DFT results

r2SCAN+rVV10 gives MgB3O3(OH)5·5H2O [P-1] a magnetization M of 0.00 μB/atom.
r2SCAN+rVV10 predicts that Cs4InI5 [I4] has an average volume per atom of 53.2 Å³/atom.
r²SCAN gives Al3C [R-3m] an E_f of -0.01 eV per atom.
r2SCAN+rVV10 gives YPt2In [P63/mmc] an incompressibility of 141 GPa.
DD-r2SCANH with spin-orbit coupling predicts that InAlSb2 [P-4m2] has a DD-r²SCANH direct–fundamental gap difference Eg,dir − Eg of 0.02 eV.
r²SCAN predicts that CaCuP [P63/mmc] has a magnetization M of 0.00 μB/atom.
the RPA on formation and cohesion (on r2SCAN's orbitals) predicts that BaSr3SbAsO [I4mm] has a RPA cohesive energy of 3.89 eV per atom.
HSE06 predicts that HgCdTe2 [R3m] has a theoretical Eg (direct) of 0.59 eV.
r²SCAN gives a (0001)-oriented surface of β-Ca3N2 a work function φ of 2.56 eV.
r²SCAN gives CsK2Au7 [Cmmm] a modulus of rigidity (G) of 14 GPa and an elastic modulus of 38 GPa.
r2SCAN+U predicts that Li5Ni5Sn2O12 [C2] has a modulus of rigidity (G) of 83 GPa and an elastic modulus of 209 GPa.
r²SCAN predicts that a (221)-oriented surface of LiPtAl2 [Fm-3m] has a γ_surf of 1.32 J m-2.
r²SCAN predicts that YScSi [I4/mmm] has an E_f of -0.74 eV per atom.
r²SCAN predicts that marcasite-type RuAs2 has an average volume per atom of 16.9 Å³/atom. When it is measured, the volume is 16.61 Å³/atom (diffraction).
r²SCAN predicts that a (112)-oriented surface of scheelite-type BaWO4 [I41/a] has a γ_surf of 0.53 J m-2.
r²SCAN predicts that a (100)-oriented surface of CsCl-type FeCo has a γ_surf of 2.97 J m-2.
r²SCAN predicts that Sn2Se3 [P-3m1] has a modulus of rigidity (G) of 15 GPa and an elastic modulus of 37 GPa.
r2SCAN, harmonic gives NbAu [Pmmn] a r2SCAN wavenumber of the lowest Γ-point optical phonon (negative when imaginary) of 96 cm^-1, a frequency of the top phonon branch at Γ at the r2SCAN level, ignoring LO-TO splitting of 225 cm^-1, a r2SCAN frequency of the softest cell-doubling mode (imaginary shown as negative) of 40 cm^-1, a frequency of the most unstable phonon mode from r2SCAN (negative, or 0 if all modes are stable) of 0 cm^-1, a highest frequency in the r²SCAN phonon dispersion of 228 cm^-1 and a mean vibrational frequency from the r²SCAN functional of 131 cm^-1.
r2SCAN+U gives KYMnWO6 [P21] a density of 6.11 g/cc and a decomposition energy (negative if stable) of 12 meV/atom.
r2SCAN+rVV10 gives Tm2NiSn6 [Cmmm] (remark: 4f moments left out) a magnetization M of 0.00 μB/atom.
HSE06 gives LaAuO2 [P63/mmc] a theoretical energy band gap of 3.74 eV.
HSE06, with r2SCAN's spin-orbit correction gives CuNbO3 [C2/m] a theoretical absorber band gap in the cell of 2.20 eV. As measured, CuNbO3 (C2/m) has a band gap of 2.0 eV (approximate value).
r²SCAN predicts that α2-Ti3Al has an exothermicity of the H2 uptake reaction of 1.68 eV per molecule and a relative mass taken up as H2 in the first step of 0.59 %.
r²SCAN gives HfAl4C4 [P-3m1] an average volume per atom of 11.7 Å³/atom.